Computed values

compound & space group & case & method & remark & result & lab value \\
\hline
K3AuS2 & R-3c & - & PET-OMAD-S (machine-learned potential) & - & cell volume per atom 30.8 Å³/atom & - \\
InTi₃Zn₂ & P4/mmm & - & DFT-HSE06 & - & cell volume per atom 16.6 Å³/atom & - \\
Ba₂O₆TlV & Fm3̄m & - & SCAN+rVV10 & doubtful & directional harmonic mean hole mass ⟨1/m_h*⟩⁻¹ 0.772 m_e & - \\
AlW & P6̄m2 & using the TiAl cell parameters & DFT-r2SCAN & - & mean nearest-neighbour (NN) spacing 2.846 Å; avg. NN distance at the W site (12 neighbors) 2.858 Å & - \\
InAlP2 & P-4m2 & at 0.5 GPa & DFT-HSE06 & - & ΔV/V -0.618 % & - \\
CsF₅Pb₂ & I4/mmm & - & WC & - & lowest zone-centre optic mode frequency (negative when imaginary) 39.65 1/cm & - \\
high-pressure clinoenstatite (MgO₃Si) & C2/c & -2.25% (001) biaxial strain & PET-OMat-S (machine-learned potential) & - & total energy per atom referenced to zero strain 6.808 meV atom⁻¹; avg. in-plane stress (+ = tension) -4.977 GPa & - \\
Rh₂Sb & Fm3̄m & - & DFT (LDA) & - & cell volume per atom 17.4 Å³/atom & Rh2Sb (Pnma): volume 15.89 Å³/atom (diffraction) \\
Ag₂Br₃Cl & Pm & - & r2SCAN+D3(BJ) & - & formation energy per atom -0.49 eV atom⁻¹ & - \\
BrIO₂Y₂ & P4mm & under +2.25% shear between [110] and [001] & HSE06+D3 & - & mean nearest-neighbour (NN) spacing 2.564 Å; distance from oxygen to the closest atom in its first coordination shell 2.222 Å; maximum distance from O to its first-shell neighbors 2.225 Å & - \\
AsSb₃Y₄ & Cmmm & - & PET-MAD-S 1.6 (machine-learned potential) & - & G_Hill 39.34 GPa; modulus of elasticity (Hill average) 97.57 GPa; Voigt-Reuss-Hill Poisson ratio ν_VRH 0.240; isotropic aggregate V_P 4.453 km/s; aggregate shear-wave velocity V_S 2.605 km/s; Debye characteristic temperature from elastic data 281.6 K & - \\
GePb₃Sn₂Te₆ & P1 & - & DFT-HSE06 & - & cell volume per atom 33.1 Å³/atom & - \\
Mg₄SSe₂Te & P4̄m2 & - & DFT-r2SCAN & - & formation energy per atom -1.39 eV atom⁻¹ & - \\
MgCd3S2Se2 & R3m & - & DFT-r2SCAN & - & density 5.769 g/cm^3; mean nearest-neighbour (NN) spacing 2.737 Å; unit cell dimension a 3.900 Å; lattice parameter c 38.26 Å; avg. NN distance at the Cd site (6 neighbors) 2.778 Å & - \\
Al₂SSe₂ & Cm & - & DFT-PBEsol & without LO-TO splitting & ω_max(Γ) 425 1/cm & - \\
CdF₆InW & P312 & - & DFT-HSE06 & doubtful: a missing or small moment may come from starting with too little spin, or none & electronic density of states near the Fermi level (within about 0.2 eV) 0.542 states/eV per atom & - \\
NaLi2BiI6 & R3 & +3% biaxial strain in the (0001) plane & AM05 & - & cell volume per atom 37.3 Å³/atom & - \\
CdMg₂O₈Pt₂Zn & Imm2 & -0.5% strain applied along the [010] axis & mBJ & - & theoretical smallest valence-to-conduction band gap at the same k-point 2.386 eV & - \\
CoFeGaV & F4̄3m & - & SevenNet-0 (machine-learned potential) & without LO-TO splitting & ω_max(Γ) 204 1/cm & - \\
AsLaSb & P6̄m2 & - & SevenNet-l3i5 (machine-learned potential) & - & formation energy per atom -0.71 eV atom⁻¹ & - \\
Ag2Au2SnPbO4 & C2 & - & DFT-r2SCAN & - & unit cell dimension a 8.387 Å; lattice parameter b 9.100 Å; lattice parameter c 6.050 Å; density 9.562 g/cm^3; mean nearest-neighbour (NN) spacing 2.096 Å; conventional unit cell angle β 131.2 deg & - \\
ZrCoNiSi2 & I-4m2 & - & HISS & - & aggregate shear-wave velocity V_S 4.103 km/s; Debye characteristic temperature from elastic data 567.9 K & - \\
Li2BaTiO4 & I-42m & - & sX-LDA & - & theoretical electronic band gap 5.88 eV & - \\
Nb₄Rh₄SbSn₃ & P4̄3m & +1% (111) biaxial strain & r2SCAN+SOC & - & cell volume per atom 19.8 Å³/atom & - \\
In3NAsSb & P3m1 & -0.5% uniaxial strain along [1-100] & DFT-PBEsol & doubtful & λ 0.428; electron mean free path at 300 K 5.780 nm & - \\
BeCd₃S₂Se₂ & R3m & - & DSH & - & theoretical smallest valence-to-conduction band gap at the same k-point 2.450 eV & - \\
AuAl & P6/mmm & - & DFT-r2SCAN & - & lowest zone-centre optic mode frequency (negative when imaginary) -73.99 1/cm & - \\
TiRhAg2 & I4/mmm & - & MACE-MPA-0 (machine-learned potential) & - & elastic stiffness constant C44 63.04 GPa; Voigt-Reuss-Hill Poisson ratio ν_VRH 0.347 & - \\
Hf₂SeSi₂Te & P4mm & - & DFT-PBEsol & - & lowest zone-centre optic mode frequency (negative when imaginary) 79.58 1/cm & - \\
La₅Mo₂O₁₂Y & P1 & - & PBEsol+DMFT & not the ground state & theoretical electronic band gap 1.55 eV & - \\
CuInS₂ & R3m & - & AM05 & doubtful: it includes the strain energy of another functional's geometry & formation energy per atom -0.39 eV atom⁻¹ & CuInS2 (I-42d): formation enthalpy -222 kJ/mol (give or take 0.034, from 902 to 1,110 K, by Knudsen-cell mass spectrometry) \\
IrPTe & P2₁3 & - & r2SCAN0 & - & theoretical electronic band gap 2.37 eV & - \\